1. MoSe4W (space group Pmma), (100)-plane biaxial strain: +1%: GFN1-xTB (tight binding) energy relative to the unstrained cell 2.133 meV/atom, mean in-plane stress, positive in tension 1.739 GPa
2. ferrite (Fe): r2SCAN elastic Debye temperature 422.5 K; vs measured: Debye temperature 470 K (α (bcc), ferromagnetic)
3. BiKO4Ti (space group P4/nmm): SCAN calculated band gap 2.63 eV
4. AlLa2O6Sc (space group I4/m), at p = 4 GPa: PBEsol volume 11.6 Å³ per atom
5. O2PbSb (space group P6_3/mmc): PBE density of states within about 0.2 eV of the Fermi level 0.320 states/eV per atom
6. CuGeMg2O4 (space group Cm): r2SCAN density of states within about 0.2 eV of the Fermi level 0.312 states/eV per atom
7. CCo2O (space group P-6m2): WC calculated band gap 0.00 eV
8. AlAsGaSb (space group P3m1), (0001)-plane biaxial strain: -0.5%: PBE0 (remark: doubtful: the run may have ended in a false, metastable or unconverged electronic or spin state) calculated band gap 0.55 eV
9. GaAl2N3 (space group Immm), +2% biaxial strain in the (001) plane, other dimensions held: PBE+D3(BJ) calculated smallest direct gap 2.537 eV; vs measured: GaAl2N3 (alloy, P63mc): band gap 4.87 eV (film, optical transmittance and reflectance)
10. AlGaIn2O6 (space group P-6m2), (0001)-plane biaxial strain: -0.75%: HSE06@PBE calculated smallest direct gap 3.876 eV
11. GeHfO8Ti2 (space group Pmm2): optB86b-vdW calculated band gap 2.30 eV
12. Ba2O9SrTi3 (space group P4mm), (001)-plane biaxial strain: -1.2%: PET-OMAD-S (machine-learned potential) volume 12.3 Å³ per atom